Simulation summary

Within GGA-PBEsol, CdHgMgS3 [P3m1] is found to have a m_e* of 0.10 m_0.

Within vdW-DF2, HfO8Ti2V [P-4m2] (remark: doubtful: it includes the strain energy of another functional's geometry) is found to have a formation enthalpy of -3.27 eV per atom.

Within GGA-PBEsol, ordered Cd0.2Zn0.8S0.8Se0.2 [R3m] (uniaxial strain ε = -1.2% along [11-20]) is found to have an average transverse strain of 0.367 %.

Within GGA-PBEsol, CoCu [P-6m2] (uniaxial strain ε = +1% along [11-20]) is found to have a calculated bandgap of 0.00 eV.

Within r²SCAN, F4FeSr [Cmc21] is found to have a total magnetic moment per atom of 0.00 Bohr magnetons per atom.

Within LDA+SOC, Ge2HfSi [R3m] (remark: doubtful) is found to have a density of electronic states g(E) within roughly 0.2 eV on either side of the Fermi level of 0.316 states/eV per atom.

double perovskite Ca3O6W ((001) biaxial strain, ε = -0.8%) was studied in mBJ, where its calculated bandgap equals 4.17 eV. Measurements on unstrained Ca3O6W (P21/c) find a band gap of 3.6 eV (powder, diffuse reflectance).

Within PET-OMat-S (machine-learned potential), Co2Pd3Pt2Si [Pm] is found to have a lowest optical-branch frequency at the BZ center (negative for an imaginary mode) of 81.13 cm⁻¹.

Se2Zr [P21/c] was studied in GGA-PBEsol, where its average volume per atom equals 22.6 Å³/atom.

Within GGA-PBE, ordered Cd0.5Zn0.5SnO3 [R3] ((10-10) biaxial strain, ε = -2.25%) is found to have a calculated E_g (direct) of 1.343 eV.

MgZn4S5 [R3m] (+1.5% biaxial strain in the (0001) plane) was studied in PET-OMAD-S (machine-learned potential), where its strain energy equals 3.885 meV/atom and its half-trace of the in-plane stress tensor (compression negative) equals 2.040 GPa.

Within GGA-PBE, KBiZr2O6 [P4/mmm] is found to have a calculated E_g (direct) of 2.692 eV.